Computed values

Au3Pd4Sn2 in P-3m1 | DFT (PBEsol) | formation energy: 0.01 eV per atom
zinc-blende Si₀.₅Ge₀.₅, under biaxial strain of -0.8% in the (110) plane | GFN1-xTB (tight binding) | lowest zone-center optical phonon frequency (negative if imaginary): 335.2 cm^-1
Li2H2SbCl in Pm | PET-OMat-S (machine-learned potential) | volume: 19.1 Å³ per atom
ordered MgSn₀.₅Si₀.₂₅Ge₀.₂₅O₃ in No. 146 | DFT (PBE) | formation energy: -2.16 eV per atom
ordered In₀.₅Al₀.₅As in No. 156 | DFT (PBEsol) | hole effective mass (harmonic mean over directions): 0.134 m_e
spinel CdSe₄Y₂ | DFT (PBE) | single-crystal elastic constant C44: 22.99 GPa | Hill-averaged Poisson ratio: 0.344 | aggregate compressional wave velocity V_P: 3.932 km/s | v_t (polycrystal): 1.915 km/s | elastic-constant Debye temperature T_D: 207.7 K
Bi₃SbTe₆, freestanding sheet, +2% uniaxial strain along the shortest lattice vector | HSE06@PBE | IP: 5.56 eV
ordered Sn₀.₂₅Si₀.₇₅ in No. 115, (001) in-plane biaxial strain of +3%, no out-of-plane cell relaxation | DFT (PBE) | lowest zone-center optical phonon frequency (negative if imaginary): 106.2 cm^-1
CrFeSi₂ in No. 4, +1.5% [100] uniaxial strain | DFT (PBE) | magnetic moment per atom: 0.33 μB per atom
ordered In₀.₇₅Ga₀.₂₅As in No. 156, lattice fixed to that of In₃GaP₄ | DFT (PBEsol) | mean NN distance: 2.477 Å | mean distance between the arsenic site and the 4 closest atoms: 2.501 Å
K₂Se₄SiZn in No. 82 | DFT (PBE) | electron effective mass: 0.29 m_e
wurtzite MgSe in P63mc | DFT (PBE) | volume: 26.9 Å³ per atom
cubic boron arsenide, under an applied pressure of 3 GPa | hybrid DFT (HSE06) | calculated energy gap: 1.84 eV; vs lab value: BAs (cubic (zinc blende), F-43m) at ambient pressure: band gap 1.82 eV (single crystal, 300 K, UV-visible absorption)
In3GaSe2S2 in P3m1 | PBE+D3(BJ) | formation energy: -0.53 eV per atom
BBe₂F₂O₃Tl in No. 155, lattice fixed to that of CsBe₂BO₃F₂ | DFT (PBE) | mean NN distance: 1.648 Å | mean distance between the thallium site and the 6 closest atoms: 2.997 Å
FeIrMn₂ in No. 225, +1% [001] uniaxial strain | DFT (LDA) | density of states within about 0.2 eV of the Fermi energy: 1.041 states/eV per atom | ⟨v_F⟩: 2.924 10⁵ m/s | spin polarization near the Fermi level: 68.98 % | largest atomic spin magnetic moment: 2.349 μB | strain energy E_s: 0.320 meV/atom | uniaxial normal stress (compression negative): 0.849 GPa